Calculated properties

SnSiGe2 (P3m1, No. 156), +3% uniaxial strain along [11-20] by LDA => density of states within about 0.2 eV of the Fermi level 0.076 states/eV per atom, energy relative to the unstrained cell 6.671 meV/atom, uniaxial stress, positive in tension 3.009 GPa
sodium tetrathiophosphate (Na3PS4) (I-43m, No. 217), +4.5% uniaxial strain along [111] by PBEsol => energy relative to the unstrained cell 0.656 meV/atom, uniaxial stress, positive in tension 0.301 GPa
simple cubic elemental silicon, at 5 GPa by MACE-MPA-0 (machine-learned potential) => volume 15.3 Å³ per atom [experiment: Si (Fd-3m) at ambient pressure: volume = 20.02 Å³/atom (300 K, diffraction)]
Y3ScMg4 (Im-3m) by PBE => volume 26.5 Å³ per atom
bct Sn (I4/mmm), +2.4% biaxial strain in the (110) plane by GFN1-xTB (tight binding) (remark: doubtful: it relaxed to a cell whose proportions differ from the given one's by over 8%) => volume 20.3 Å³ per atom [experiment: unstrained Sn (I4/mmm): volume = 29.51 Å³/atom (diffraction)]
ScH2F (P4/mmm, No. 123) by AM05 => elastic Debye temperature 456.3 K
InGaAlP3 (Cm, No. 8) by PBE0@PBE => computed band gap 2.86 eV
GaSbBr6, sheet, +1.5% biaxial strain in its plane by PBE => mean distance to the nearest neighbour 2.622 Å, height between the outermost atoms 3.051 Å, shortest distance from Br to its first shell of neighbours 2.589 Å, longest distance from Br to its first shell of neighbours 2.854 Å
Cs2NiF6 (Fm-3m) by vdW-DF-cx => volume 19.2 Å³ per atom
SiC (R3m), at 9 GPa by r2SCAN => computed band gap 0.00 eV [experiment: SiC (phase not stated) at ambient pressure: band gap = 2.3 eV (298 K, one of two polymorphs)]
Mg2GeSiN4 (Pc, No. 7), -2% uniaxial strain along [100] by LDA => hole mass (harmonic mean over directions) 1.465 m_e, energy relative to the unstrained cell 3.573 meV/atom, uniaxial stress, positive in tension -4.995 GPa
Sr2TiSnO6 (P4/mmm), on the lattice of Ba2TiSnO6 by HSE06 => computed smallest direct gap 3.648 eV
Mg4Ir10CoNiB4 (P4/m), -1.2% biaxial strain in the (001) plane by MACE-MPA-0 (machine-learned potential) => volume 12.7 Å³ per atom
Ruddlesden–Popper KLaTiO4 by LDA => computed smallest direct gap 2.546 eV [experiment: band gap = 4.09 eV (powder)]
CaZn5 (F-43m) by PET-MAD-S 1.6 (machine-learned potential) => volume 17.0 Å³ per atom
columbite-type tin(IV) oxide by LAK (remark: doubtful: it includes the strain energy of another functional's geometry) => energy of formation -2.02 eV per atom [experiment: SnO2 (rutile, P42/mnm): formation enthalpy = -138.8 kcal/mol]
CTa2 (P-3m1, No. 164), on the lattice of CV2 by LDA => density of states within about 0.2 eV of the Fermi level 0.384 states/eV per atom, mean Fermi velocity 5.168 10⁵ m/s
SnCdSe2, sheet by PBEsol => mean electron mass 0.31 electron masses
Ge2SbPO (Cm, No. 8), -2.25% biaxial strain in the (100) plane, other dimensions held by LDA => energy relative to the unstrained cell 9.507 meV/atom, mean in-plane stress, positive in tension -3.414 GPa
antiperovskite Sr3PbO (Pm-3m, No. 221) by optB88-vdW => bulk modulus 46 GPa
SrFe2ZrO6 (P4/mmm), at 9 GPa by LDA => density of states within about 0.2 eV of the Fermi level 0.564 states/eV per atom, spin polarisation near the Fermi level -63.97 %, largest spin moment on one atom 1.196 μB
In3Ga4As3Sb4 (R3m, No. 160) by MACE-MPA-0+D3(BJ) (machine-learned potential) (remark: without LO-TO splitting) => top optical phonon 242 cm⁻¹
Cu2Se (Pn-3m) by GW (G0W0@PBE) => computed smallest direct gap 2.063 eV [experiment: Cu2Se (fluorite, Fm-3m): band gap = 1.2 eV (300 K, direct, uncertain)]
Pb2HfSnO6 (Pmm2, No. 25), +3.6% biaxial strain in the (001) plane by PBEsol => longest distance from O to its first shell of neighbours 2.132 Å, strain normal to the (001) plane -2.182 %